| crystal | symmetry | system | method | remark | result | expt. |
|---|---|---|---|---|---|---|
| ordered Ge0.125Si0.875 | Pmm2 | shear strain of +4.5% between the [100] and [010] directions | PBEsol | doubtful: the gap is so narrow that the bands may be crossed or inverted | computed Eg^dir 0.392 eV | - |
| cubic K2SnCl6 | Fm-3m | (001) plane strained biaxially by +0.75% | PET-MAD-S 1.6 (machine-learned potential) | without LO-TO splitting | maximum zone-center phonon frequency (no LO-TO splitting) 313 cm-1 | unstrained K2SnCl6 (Fm-3m): highest zone-centre phonon = 322 cm⁻¹ (powder, Raman spectroscopy) |